Simulation summary

KYS$_2$ (R$\bar{3}$m, #166) by PBE → cell volume per atom 26 Å^3/atom [experimental value: volume 25.54 Å³/atom (293 K, diffraction)]
L10 CoPt (P4/mmm, #123) by MEAM (force field) → cell volume per atom 14 Å^3/atom [experimental value: volume 13.34 Å³/atom (diffraction)]
GeBi$_2$S$_2$Te$_2$ (R3m, #160) by rVV10 → cell volume per atom 30 Å^3/atom
zinc-blende CdS (F-43m) by PBEsol → cell volume per atom 25 Å^3/atom [experimental value: volume 24.81 Å³/atom (diffraction)]
Sn$_3$PbS$_4$ (Pm$\bar{3}$m, #221) by vdW-DF2 → cell volume per atom 29 Å^3/atom
CsRbGe$_2$Cl$_6$ (Pm, #6) by PET-OMat-S (machine-learned potential) → cell volume per atom 36 Å^3/atom
SiGe (Imm2, #44) by CHGNet 0.3.0 (machine-learned potential) → cell volume per atom 23 Å^3/atom
GdCoNi4 (Cmmm) by PBEsol → cell volume per atom 13 Å^3/atom